We ran DFT (PBE) on As replacing S (As_S) in a sheet of HfSSe (substituted fraction x = 1/12) and found that its lattice constant a is 3.711 Å, its height between the outermost atoms is 3.312 Å, its mean distance from the doped site to its 3 nearest neighbours is 2.649 Å and its change in area per atom is -0.604 %. When tetragonal RuCoSi4 (space group P4/mmm, no. 123) is calculated with r2SCAN meta-GGA (remark: doubtful: it includes the strain energy of another functional's geometry), the energy of mixing from CoSi2 and RuSi2 in the Fm-3m structure is -22.74 meV/atom. We ran PBE+D3(BJ) on a two-dimensional crystal of orthorhombic AgF2 (2L) and found that its cleavage energy is 0.53 J/m². We ran DFT (PBE) on the rhombohedral GaInNSb (11-20) surface (space group R3m, no. 160) (3.9 Å thick layer) (remark: doubtful: it includes the strain energy of another functional's geometry) and found that its surface energy is 0.24 J/m². When wurtzite ZnS (space group P63mc) is calculated with DFT (PBE), the volume is 20.6 Å³ per atom. In the lab, it shows a volume of 19.81 Å³/atom (diffraction). We ran DFT-LDA on the tetragonal SiSe2 (110) surface (space group I-42d, no. 122) (6.3 Å thick layer) (remark: doubtful: it includes the strain energy of another functional's geometry) and found that its surface energy is 0.65 J/m². When orthorhombic V3WO8 (space group Pmmm, no. 47) is calculated with DFT (PBE), the net moment is 0.35 μB per atom. We ran vdW-DF-cx on tetragonal Sn3Si (space group I-42d, no. 122) and found that its computed band gap is 0.00 eV. When the (110) surface of BiTaO4 (space group I41/amd) (5.3 Å film) is calculated with HSE06@PBE, the computed smallest direct gap is 4.677 eV. As measured, bulk BiTaO4 (P-1) has a band gap of 2.77 eV (powder, UV-visible diffuse reflectance). When orthorhombic W3Si2Ge4 (space group Fmm2, no. 42) is calculated with DFT (PBEsol), the energy of formation is -0.14 eV per atom. We ran DFT (PBE) on orthorhombic WP and found that its energy of formation is -0.38 eV per atom. When Li replacing Na (Li_Na) (site 1 of 2) in monoclinic Ag2Na3Cl5 (space group C2/m, no. 12) (substituted fraction x = 1/9) is calculated with PET-OMAD-S (machine-learned potential), the substitution energy is 0.04 eV. When Pb replacing Al (Pb_Al) (site 3 of 5) in trigonal Al5GaP3As3 (space group P3m1, no. 156) (substituted fraction x = 1/20) is calculated with r2SCAN meta-GGA, the substitution energy is 2.74 eV. When cubic Laves phase Zn2Zr is calculated with DFT (PBE), the density is 7.273 g/cm³, the mean distance to the nearest neighbour is 2.767 Å, the lattice constant a is 7.401 Å and the mean distance from Zn to its 6 nearest neighbours is 2.617 Å. Experiment gives it a density of 7.16 g/cm³ (cubic) and a = 7.393 Å. We ran HSE06@PBE on rhombohedral ZnGaInO4 (space group R3m, no. 160) and found that its computed widest gap near the Fermi level is 3.069 eV and its computed gap between filled and empty levels is 3.069 eV. Experimentally, ZnGaInO4 (R-3m) has a band gap of 3.27 eV (powder, optical gap). We ran PET-OMat-S+D3(BJ) (machine-learned potential) on tetragonal GaAgS2 and found that its energy of formation is -0.58 eV per atom. In the lab, it shows a formation enthalpy of -0.7846 eV/atom (298 K, EMF). When a two-dimensional crystal of monoclinic W2MoS6 (space group Cm, no. 8) (1 monolayer) is calculated with PBE+D3(BJ), the cleavage energy is 0.55 J/m². We ran r2SCAN meta-GGA on tetragonal ZnCoTe2 (space group P-4m2, no. 115) ((001) biaxial strain, ε∥ = +3%) and found that its largest spin moment on one atom is 2.118 μB. When a two-dimensional crystal of orthorhombic GaSBr (space group Pmmn, no. 59) (1 monolayer) is calculated with PBE+D3(BJ), the energy of formation is -0.75 eV per atom. We ran PW91 on the monoclinic VHfO4 (010) surface (space group Pc, no. 7) (4.9 Å thick layer) and found that its largest spin moment on one atom is 0.952 μB. When the orthorhombic ZnMgO2 (100) surface (space group Pmn2_1, no. 31) (5.0 Å thick layer) is calculated with DFT (PBE), the surface energy is 1.13 J/m². We ran r2SCAN meta-GGA on Li4Br3Cl (space group Pm-3m) and found that its hole mass (harmonic mean over directions) is 0.977 m_e, its shear modulus (Hill average) is 20.07 GPa, its Young's modulus (Hill average) is 49.20 GPa, its energy of mixing from LiCl and LiBr in the Fm-3m structure is 10.94 meV/atom, its Poisson's ratio (Hill average) is 0.226 and its longitudinal speed of sound in a polycrystal is 4.222 km/s. We ran DFT (PBEsol) on the orthorhombic Al3InCu2 (110) surface (space group Fmm2, no. 42) (8.6 Å thick layer) and found that its surface energy is 1.06 J/m². We ran DFT (PBE) on the monoclinic Nb2AsP (010) surface (space group Pc, no. 7) (14.3 Å thick layer) and found that its ionization potential is 4.08 eV. When the (11-20) surface of GeSiCSn (space group R3m) (3.7 Å film) is calculated with optB86b-vdW, the ionization potential is 5.02 eV. When a neutral Se vacancy (site 1 of 5) in Mg4CdSe5 (space group Cm) (30-atom cell, from the pure elements) is calculated with PBE+D3(BJ) (remark: doubtful: it includes the strain energy of another functional's geometry), the defect formation energy is 3.50 eV. We ran DFT (PBE) on Cl replacing S (Cl_S) in pyrite-type CuS2 (substituted fraction x = 1/16) (remark: doubtful: it includes the strain energy of another functional's geometry) and found that its substitution energy is 0.53 eV. We ran DFT (PBEsol) on the orthorhombic Ga2AlN3 (100) surface (space group Imm2, no. 44) (4.7 Å thick layer) and found that its surface energy is 2.19 J/m². We ran DFT (PBE) on the (11-20) surface of RbO3Cl (space group R3m) (12.1 Å film) and found that its ionization potential is 6.34 eV. We ran HSE06@PBE on a two-dimensional crystal of monoclinic BiSbSeTe2 (space group C2/m, no. 12) (1 monolayer) and found that its computed band gap is 1.17 eV. When a neutral missing As atom (v_As) (next to 3 Ga and 1 In) in trigonal GaIn2As3 (space group P3m1, no. 156) (supercell size: 24 atoms, reference: pure elements) is calculated with DFT (PBE), the defect formation energy is 2.43 eV. When O replacing P (O_P) (site 3 of 3) in monoclinic Nb3TaP4 (space group C2, no. 5) (substituted fraction x = 1/16) is calculated with r2SCAN meta-GGA, the lattice constant a is 4.686 Å, the lattice constant b is 11.37 Å, the lattice constant c is 4.685 Å, the mean distance from the doped site to its 6 nearest neighbours is 2.454 Å and the change in volume per atom is -1.761 %.